Simulation summary

[PBE] K2NbSbO6 [Fm-3m]: cell parameter a = 8.039 Å
[PBE+D3(BJ)] hexagonal GaInTe₂ [P-6m2]: cell parameter a = 4.190 Å, cell parameter along the c axis = 16.90 Å
[PBE] orthorhombic In₅N₄As [Imm2]: cell parameter a = 3.661 Å, lattice parameter b = 18.80 Å, cell parameter along the c axis = 5.276 Å, calculated density = 6.450 g/cm3, mean distance to the closest neighbouring atom = 2.237 Å, closest atom–atom distance = 2.179 Å
[r2SCAN] tetragonal Ni₂LaP₂ [I4/mmm]: cell parameter a = 3.991 Å, cell parameter along the c axis = 9.698 Å, calculated density = 6.843 g/cm3, mean distance to the closest neighbouring atom = 2.452 Å, closest atom–atom distance = 2.288 Å; vs measured: a = 4.007, c = 9.632 Å (295 K, X-ray diffraction)
[r2SCAN+D3(BJ)] SnPt2S2Se4 [C2]: cell parameter a = 6.354 Å, lattice parameter b = 11.05 Å, cell parameter along the c axis = 5.884 Å, calculated density = 7.158 g/cm3, mean distance to the closest neighbouring atom = 2.466 Å, angle β between the conventional lattice vectors a and c = 93.02 °
[r2SCAN] cubic BaLiF₃ [Pm-3m]: cell parameter a = 3.982 Å; vs measured: a = 3.995 Å (perovskite)
[LDA] tetragonal ZnMgO₂ [P-4m2], substitutional silver on the zinc site, 1 in 8: cell parameter a = 3.217 Å, cell parameter along the c axis = 4.500 Å, mean distance between the dopant and its 4 nearest neighbours = 2.167 Å, ΔV_atom/V_atom = 1.657 %
[PBEsol] rhombohedral Ge₃Si₅ [R3m]: cell parameter a = 3.909 Å, cell parameter along the c axis = 38.29 Å
[PBEsol] TaNbC [P3m1], Sc substituting for Nb (site 1 of 3), 8.33% Sc: cell parameter a = 3.105 Å, cell parameter along the c axis = 14.83 Å, mean distance between the dopant and its 3 nearest neighbours = 2.257 Å, ΔV_atom/V_atom = 0.401 %
[PBE] trigonal AlNbHfC [P-3m1], substitutional boron on the carbon site (next to 6 Nb), 1 in 8: cell parameter a = 3.206 Å, cell parameter along the c axis = 14.17 Å, mean distance between the dopant and its 6 nearest neighbours = 2.236 Å, ΔV_atom/V_atom = 0.594 %
[r2SCAN] Hf4C3N [Pm-3m], Se substituting for C, 1 in 12: cell parameter a = 4.658 Å, mean distance between the dopant and its 6 nearest neighbours = 2.508 Å, ΔV_atom/V_atom = 3.609 %
[PBE] trigonal VTiHfN₃ [P3m1] (remark: doubtful): cell parameter a = 3.075 Å, cell parameter along the c axis = 7.375 Å, calculated density = 8.779 g/cm3, mean distance to the closest neighbouring atom = 2.140 Å, closest atom–atom distance = 2.105 Å